Computed values

MgHgZnS3 [P3m1], (11-20) surface, 4.0 Å film; HSE06@PBE; ionization energy 7.1 eV
Al2Ge2O7 [#15], (001) slab, thickness t = 9.1 Å; DFT-PBE; ionization energy 8.0 eV
hafnium germanate [#65], (100) slab, thickness t = 12.9 Å; vdW-DF2; ionization energy 8.0 eV
Sc3AlN4 [#166], (11-20) slab, thickness t = 7.8 Å; DFT (r2SCAN); ionization energy 3.5 eV
MgP2SnS6 [C2], sheet, 2 layers; r²SCAN+rVV10; ionization energy 5.8 eV
β-GaSe [P63/mmc], sheet, 3 layers; PBE0@PBE; ionization energy 6.0 eV; vs experiment: GaSe (phase not stated): ionisation energy = 5.4 eV
CsTlClBr [#99], (110) slab, thickness t = 10.3 Å; HSE06@PBE; ionization energy 5.8 eV
InGaSe2 [#8], ultrathin sheet, 2L; HSE06@PBE (remark: doubtful); ionization energy 5.5 eV
PtSTe [#156], (11-20) slab, thickness t = 3.8 Å; DFT-PBE; ionization energy 4.7 eV
rutile germanium dioxide, (001) slab, thickness t = 4.3 Å; DFT-PBEsol; ionization energy 6.9 eV
Al2PAs [#160], (11-20) slab, thickness t = 5.9 Å; WC; ionization energy 5.5 eV
Sb2Se3 [Pnma], sheet, 3 layers; PBE+D2; ionization energy 5.0 eV; vs experiment: Sb2Se3 (orthorhombic, Pbnm setting, Pnma): ionisation energy = 5.13 eV ((100) face, XPS valence band edge and secondary electron cut-off)
reidite (zirconium silicate) [#88], (001) slab, thickness t = 8.0 Å; HSE06@PBE; ionization energy 8.7 eV
vacancy-ordered double perovskite cesium tin(IV) iodide, (111) slab, thickness t = 13.9 Å; DFT (r2SCAN); ionization energy 6.0 eV; vs experiment: Cs2SnI6 (Fm-3m): ionisation energy = 5.92 eV (approximate value, X-ray photoelectron spectroscopy)
In2SeS [#156], ultrathin sheet, 2L; DFT (LDA) (remark: doubtful); ionization energy 5.9 eV
GaBSb2 [#160], (11-20) slab, thickness t = 8.0 Å; DFT-PBE; ionization energy 4.6 eV
GeSiO4 [#65], (010) slab, thickness t = 9.3 Å; DFT (LDA); ionization energy 7.9 eV
wurtzite cadmium selenide, (10-10) slab, thickness t = 14.9 Å; DFT-PBEsol; ionization energy 5.7 eV; vs experiment: CdSe (P63mc): ionisation energy = 6.65 eV
InAlAsSb [R3m], (11-20) surface, 4.4 Å film; DFT-PBE; ionization energy 5.1 eV
CsInSe3 [#14], (010) slab, thickness t = 11.8 Å; HSE06@PBE; ionization energy 5.3 eV
GST124 [#160], ultrathin sheet, 2L; DFT (r2SCAN) (remark: doubtful); ionization energy 5.2 eV
HZO [#7], (010) slab, thickness t = 15.2 Å; HSE06@PBE; ionization energy 8.2 eV
diamond cubic silicon [#227], (001) slab, hydrogen-terminated film, 13.7 Å thick; HSEsol; ionization energy 5.3 eV
CuPt-ordered AlGaAs2, (11-20) slab, thickness t = 10.2 Å; WC; ionization energy 5.1 eV
MgCd3SSe3 [#160], (11-20) slab, thickness t = 4.2 Å; RPBE; ionization energy 5.9 eV
BaSrZrTiO6 [#82], (100) slab, thickness t = 5.7 Å; DFT-PBEsol; ionization energy 5.0 eV
wurtzite aluminum phosphide, (11-20) slab, thickness t = 5.8 Å; PBEsol+D3(BJ); ionization energy 5.6 eV
antifluorite lithium telluride, (111) slab, thickness t = 11.2 Å; PBE+D3(BJ)+SOC; ionization energy 4.2 eV
SnSi2Ge3 [#156], (11-20) slab, hydrogen-terminated film, 6.1 Å thick; DFT-PBE; ionization energy 4.7 eV
BNbO4 [#141], (110) slab, thickness t = 6.7 Å; PW91; ionization energy 7.8 eV
Y4InN5 [#71], (010) slab, thickness t = 9.7 Å; DFT-PBE; ionization energy 3.5 eV
zinc-blende gallium nitride, (110) slab, thickness t = 11.1 Å; HSE06@PBE; ionization energy 6.6 eV; vs experiment: GaN (P63mc): ionisation energy = 7.5 eV (p-type; sum of electron affinity and band gap)